With PET-OMAD-S (machine-learned potential), we obtain for CdCaSr4 (P4/mmm) a bulk modulus of 16 GPa.
Calculations on CoHf4Zr (P4/mmm) ([001] axis strained by +2.4%, remaining dimensions unchanged) with DFT (LDA) yield a DOS near EF (about ±0.2 eV) of 1.126 states/eV per atom.
With DFT-r2SCAN, we obtain for Mn2Se3 (R-3) a net spin moment of 0.00 μB/atom.
Calculations on MoFeSe4 (P2/c) with DFT-r2SCAN yield a minimum optical phonon frequency ω_min at the Γ point (imaginary modes negative) of 100.6 1/cm.
Calculations on Nb2FeBa3O9 (P-3m1) with DFT-PBEsol yield a formation energy of -2.77 eV atom⁻¹.
Calculations on CoRb2F4 (I4/mmm) (uniaxial [110] strain of +1%) with DFT-r2SCAN yield an average lateral strain of -0.252 %.
Calculations on CTe2 (carbon ditelluride) (P42/mnm) with r2SCAN+D3(BJ) yield a volume of 36.5 Å3/atom.
Calculations on BiCuTe3 (Cmc21) with DFT-HSE06 (remark: doubtful) yield a CBM effective mass of 0.31 m₀.
With DFT-PBEsol, we obtain for Hf5TaO12 (C2/m) a formation energy of -3.44 eV atom⁻¹.
With DFT-HSE06, we obtain for NbNaF3 (Imma) (remark: doubtful: the cells may be in different spin or electronic states, so their differences needn't come from the stated change) a computed E_gap of 0.00 eV.
Calculations on PbNb2S6 (P-31m) (on the lattice of PbRu2S6) with r2SCAN-L yield a DOS near EF (about ±0.2 eV) of 0.548 states/eV per atom.
Calculations on SrAsH (R3m) (biaxial ε∥ = +0.75%, (0001) plane) with r2SCAN-L yield a lowest photon energy hν with α ≥ 10 μm⁻¹ of 2.091 eV, a power reflection coefficient at 589 nm of 30.15 %, a 589 nm refractive index of 3.356, an extinction coefficient κ (λ = 589 nm) of 0.494, a 193 nm refractive index of 1.780 and an extinction coefficient κ (λ = 193 nm) of 1.770.
With r2SCAN+D3(BJ), we obtain for Sc2TiN3 (Cmcm) a DOS near EF (about ±0.4 eV) of 0.220 states/eV per atom.
With DFT-PBEsol, we obtain for Ag8Ta (I4/mmm) (under 6 GPa pressure) a volume of 16.2 Å3/atom.
Calculations on SrBaPBr (R3m) with N12 yield a bulk modulus of 30 GPa.
With DFT (LDA), we obtain for 2H delafossite cuprous aluminate (uniaxial [11-20] strain of +2.4%) (remark: doubtful) a harmonic mean of the directional hole effective masses of 5.771 m₀. In experiments on unstrained CuAlO2 (delafossite 3R, R-3m), the hole mass is 0.9 m_e (single crystal, in the basal plane, 300 K, ARPES).
With DFT-r2SCAN, we obtain for CsNiF3 (cesium nickel fluoride) (Pm-3m) a net spin moment of 0.00 μB/atom. Measurements on CsNiF3 (phase not stated) find a saturation moment per atom of 0.12 μB (4.2 K, not the form ordering near 2.7 K).
Calculations on ordered In0.25Ga0.75P (P-4m2) (lattice parameters set to InAl3P4 values) with DFT-r2SCAN (remark: doubtful) yield a CBM effective mass of 0.20 m₀.
Calculations on ordered In0.25Al0.75P0.5Sb0.25As0.25 (Cm) (biaxial ε∥ = +2%, (100) plane) with optPBE-vdW yield a harmonic mean of the directional hole effective masses of 0.223 m₀.
Calculations on Sr4RaO5 (C2/m) with DFT-HSE06 yield a computed smallest direct gap of 4.361 eV.
With DFT-PBEsol, we obtain for NbAlLu2O7 (Cm) a formation energy of -3.24 eV atom⁻¹.
With DFT-PBEsol, we obtain for Sn3PdNi3 (Cm) a DOS near EF (about ±0.2 eV) of 0.608 states/eV per atom.
With DFT-PBEsol, we obtain for Li6PO5Cl (F-43m) a median optical transition energy E_med of 10.51 eV.
Calculations on Hf11Ru (Immm) (-2.4% biaxial strain in the (010) plane) with MACE-MPA-0 (machine-learned potential) yield a strain energy of 7.569 meV/atom and an average in-plane normal stress (+ tensile, − compressive) of -2.253 GPa.